| formula | space group | case | experiment | functional | remark | result |
|---|---|---|---|---|---|---|
| BaGaNi (001) | Pnma | non-spin-polarized | - | r2SCAN | - | E_vac − EF 2.16 eV |
| Pt2Th (112) | I4/mmm | - | - | r2SCAN | - | E_vac − EF 3.81 eV |
| FrO3Sb | R-3 | - | - | HSE06+D3 | - | volume 20.6 A^3/atom |
| ILi3Te | P-3m1 | - | - | r2SCAN+rVV10 | - | volume 26.6 A^3/atom |
| Li2O | Fm-3m | - | formation enthalpy = -596 kJ/mol (298 K) | r2SCAN | - | formation energy -1.97 eV atom⁻¹ |
| Gd2MgNi2 | P4/mbm | - | - | r2SCAN | - | D_calc 7.40 g/cm^3; D(EF) 0.72 per eV per atom |
| Ca3Pb | Pm-3m | (221) surface | - | PBE | - | E_vac − EF 2.60 eV |
| InPd7Po2 (001) | P4mm | - | - | PET-MAD, on a structure that it relaxed and DFT didn't | - | C adsorption energy from a machine-learned potential (structure relaxed with the same potential) 3.81 eV; CO adsorption energy from relaxation with a machine-learned potential -0.99 eV; ΔE_C* − ΔE_CO* (ML potential, structure optimized with the same potential) 4.80 eV |
| ZnTe with dopant densities of 10^18.8 cm⁻³ for P and 10^17.5 cm⁻³ for S after growth at 900 °C with anion share 0.1 | - | - | - | VASP (PBEsol with hybrid band edges) | - | log₁₀ of the free-hole density nh in cm⁻³ 18.78; log10 of the compensating charge density in cm⁻³ 17.43; chemical potential excess over saturation -0.224 eV |
| PPrS | Pnma | - | - | r2SCAN | 4f moments left out | net magnetic moment μ 0.00 μB per atom |
| H3CO-Si-S-Si-OH surface dimer (ε = +0.5%) | - | - | - | VASP (PBE, initial state) | - | O 1s core-level shift 0.30 eV |
| Co2Si2Zr | I4/mmm | - | - | r2SCAN | - | formation energy -0.74 eV atom⁻¹ |
| BLi3N2 (001) | P4_2/mnm | - | - | r2SCAN+rVV10 | may be polar | γ_surf 1.82 J m-2 |
| SnO with Na impurities at 10^19.7 cm⁻³, grown at 250 °C under conditions corresponding to 1 on a scale from anion-poor (0) to anion-rich (1) | - | - | - | Our DFT code (r2SCAN) | - | log₁₀ of the free-hole density nh in cm⁻³ 19.72; chemical potential excess over saturation 0.135 eV |
| Al2As3BO12 | C2 | - | - | r2SCAN | - | formation energy -2.04 eV atom⁻¹ |
| AsTiZr | P4/nmm | - | - | PBE | - | volume 17.8 A^3/atom |
| chalcopyrite As2BeSi | - | - | - | r2SCAN | - | net magnetic moment μ 0.00 μB per atom |
| Si co-doped with Ga (10^19.6 cm⁻³) and C (10^19.2 cm⁻³) and grown at 850 °C | - | - | - | VASP (PBEsol with hybrid band edges) | - | log₁₀ of the free-hole density nh in cm⁻³ 19.60; acceptor transition level relative to the VBM 0.0431 eV; chemical potential excess over saturation 1.17 eV |
| Ge2O7Tm2 | C2/m | - | Ge2O7Tm2 (P41212): volume = 12.78 Å³/atom (diffraction) | r2SCAN | - | volume 13.6 A^3/atom |
| TiC-gated stack of 3-nm-thick HfO2 on 0.7-nm-thick SiO2 with 2 O at the second atomic plane and with 3 of the O-plane sites and 4 of the contact-plane sites left empty | - | - | - | Tsu-Esaki tunnelling with the PBEsol/HSE06 barrier and PBEsol band mass | - | base-10 logarithm of the gate leakage current density -10.6 A/cm² |
| CLuRe2Si | Cmcm | - | - | r2SCAN | - | calculated Eg 0.00 eV |
| LaNiZn | P-62m | interstitial H | - | r2SCAN | - | Eb of one added H atom 0.39 eV; volume occupied by a single inserted H atom 2.2 Å³; change in the cell's net magnetic moment due to a single hydrogen interstitial 0.00 μ_B |
| BiO2Tl | P2/c | - | - | DD-r2SCANH with spin-orbit coupling | - | excess of the smallest direct bandgap over the fundamental bandgap at the DD-r2SCANH level 0.06 eV |
| K3Au5In | Imma | (031) surface | - | r2SCAN+rVV10 | - | γ_surf 0.65 J m-2 |